Simulation summary

PET-OMAD-S (machine-learned potential) predicts that HfZrMo₂ (space group P4/mmm) has an atomic volume of 17.8 Å3/atom.
PBEsol gives MgFeF₆ (space group R3̄) (+2.4% biaxial strain in the (0001) plane) (remark: doubtful: two programs disagree under PBEsol) an atomic volume of 13.2 Å3/atom.
PBEsol predicts that Ag3SbO4 (space group P-43n) (+1% uniaxial strain along [110]) has an atomic volume of 14.9 Å3/atom.
WC predicts that Heusler HfPd₂Sn has an atomic volume of 17.4 Å3/atom.
r2SCAN gives Fe2Co (space group P-3m1) (+3% biaxial strain in the (0001) plane) an atomic volume of 12.0 Å3/atom.
r2SCAN gives Pt₃RhCu₂Al₆ (space group I4mm) (+1% biaxial strain in the (001) plane) an atomic volume of 13.9 Å3/atom.
optB86b-vdW predicts that Hf2WAl3 (space group R-3m) has an atomic volume of 17.4 Å3/atom.
LDA gives TiMoSiGe (space group Pmm2) an atomic volume of 14.7 Å3/atom.
PET-MAD-S 1.6 (machine-learned potential) predicts that BaPtSn (space group P6̄m2) has an atomic volume of 30.2 Å3/atom.
PET-OMAD-S (machine-learned potential) gives Ge₃Sn (space group P4̄m2) an atomic volume of 25.6 Å3/atom.
MACE-MPA-0 (machine-learned potential) predicts that AgMgVSO₃ (space group P1) has an atomic volume of 18.7 Å3/atom.
r2SCAN gives CdZn₃Se₃Te (space group R3m) an atomic volume of 25.6 Å3/atom.
AM05 predicts that Sn₂SiGeSe₆ (space group R3) has an atomic volume of 24.2 Å3/atom.
MACE-MPA-0 (machine-learned potential) predicts that wurtzite CdS (space group P63mc) (+1% biaxial strain in the (11-20) plane) has an atomic volume of 26.6 Å3/atom. Measurements on unstrained CdS (P63mc) find a volume of 25.12 Å³/atom (diffraction).
PET-OMAD-S (machine-learned potential) gives Y3LuB4 (space group Cm) an atomic volume of 17.2 Å3/atom.
HSE06+D3 gives bismuth telluride bromide (space group P2₁/m) an atomic volume of 36.7 Å3/atom.
HSE06 gives NiCu (space group Amm2) (remark: doubtful) an atomic volume of 12.0 Å3/atom.
r2SCAN gives vanadium monoxide (space group P4/nmm) an atomic volume of 8.9 Å3/atom. In the lab, VO (Fm-3m) shows a volume of 8.57 Å³/atom (diffraction).
PET-MAD-S 1.6 (machine-learned potential) gives Al₂B₃P₄As (space group R3m) an atomic volume of 15.4 Å3/atom.
r2SCAN predicts that AlB2N3 (space group P3m1) has an atomic volume of 7.4 Å3/atom.
PBEsol gives NiCu₂Ag₂ (space group Cm) an atomic volume of 13.3 Å3/atom.
r2SCAN+SOC gives La₂PtAuZn₄ (space group Amm2) an atomic volume of 20.1 Å3/atom.
vdW-DF3-opt2 predicts that MgCd4Se5 (space group I-4) has an atomic volume of 28.5 Å3/atom.
r2SCAN predicts that Pd3Zn (space group Pm-3m) (-1.5% biaxial strain in the (001) plane) has an atomic volume of 14.4 Å3/atom.
LDA gives orthorhombic lead dibromide (at 2 GPa) an atomic volume of 26.7 Å3/atom. When PbBr2 (Pnma) at ambient pressure is measured, the volume is 30.34 Å³/atom (diffraction).
PBEsol gives Y₂Pt₂In (space group Immm) an atomic volume of 21.4 Å3/atom.
LDA predicts that HfZrSe₂Te₂ (space group P3̄m1) has an atomic volume of 25.4 Å3/atom.
BLYP gives Rb₂PbZnF₆ (space group Fm3̄m) (at 7.5 GPa) an atomic volume of 16.8 Å3/atom.
PBEsol predicts that MgAu₂Sn (space group P4/mmm) has an atomic volume of 18.9 Å3/atom.
optB86b-vdW gives MgAgAs-type LuNiSb (at 8 GPa) an atomic volume of 18.8 Å3/atom. Experiment gives LuNiSb (F-43m) at ambient pressure a volume of 20.04 Å³/atom (diffraction).
r2SCAN+D4 gives Rb₂LaBiTe₄ (space group P2/m) an atomic volume of 39.9 Å3/atom.
HSE06 predicts that Sc₂HfRu₃Si₃ (space group Amm2) has an atomic volume of 15.3 Å3/atom.